DFT results

r2SCAN predicts that SrFe₂OSe₂ [Pmmn] has a volume of 20.7 Å3/atom. Measurements on Rb3(CO3)F (R-3c) find a volume of 18.92 Å³/atom (diffraction). r2SCAN+rVV10 predicts that Rb₃(CO₃)F [R3̄c] has a volume of 18.2 Å3/atom. r2SCAN gives ordered MgGeSb₀.₅P₁.₅ [C2] a volume of 24.1 Å3/atom. When VO2 (Pnma) is measured, the volume is 11.21 Å³/atom (diffraction). r2SCAN predicts that paramontroseite VO₂ has a volume of 10.6 Å3/atom. As measured, Ga2S3 (Cc) has a volume of 21.34 Å³/atom (294 K, diffraction). HSEsol gives monoclinic Ga₂S₃ a volume of 21.3 Å3/atom. r2SCAN predicts that CeScGe [I4/mmm] has a volume of 25.2 Å3/atom. When TaPt3 (Pmmn) is measured, the volume is 15.39 Å³/atom (diffraction). r2SCAN predicts that TaPt₃ [Pm3̄m] (spin polarisation off) has a volume of 15.7 Å3/atom. OFR2 predicts that Co3Ga3Ge [R-3m] has a volume of 12.8 Å3/atom. r2SCAN predicts that CuMg₂InSe₄ [Cm] has a volume of 25.5 Å3/atom. In the lab, Sr2V2O7 (P41) shows a volume of 14.50 Å³/atom (diffraction). r2SCAN+U predicts that α-Sr2V2O7 [P-1] has a volume of 14.6 Å3/atom. r2SCAN gives ordered In₀.₂₅Al₀.₇₅N [Cm] a volume of 11.6 Å3/atom. Measurements on CuMnVO4 (Cmcm) find a volume of 11.67 Å³/atom (293 K, diffraction). r2SCAN+U+rVV10 gives CuMnVO4 [Cmcm] a volume of 11.5 Å3/atom. r2SCAN predicts that LiAlSe₂ [I4̄2d] has a volume of 23.2 Å3/atom. r2SCAN predicts that Sr2FeH6 [Fm-3m] has a volume of 11.3 Å3/atom. r2SCAN gives Rb₂Ba(CO₃)₂ [R3̄m] a volume of 17.2 Å3/atom. r2SCAN predicts that Tb4Rh7Sb6 [Im-3m] has a volume of 19.7 Å3/atom.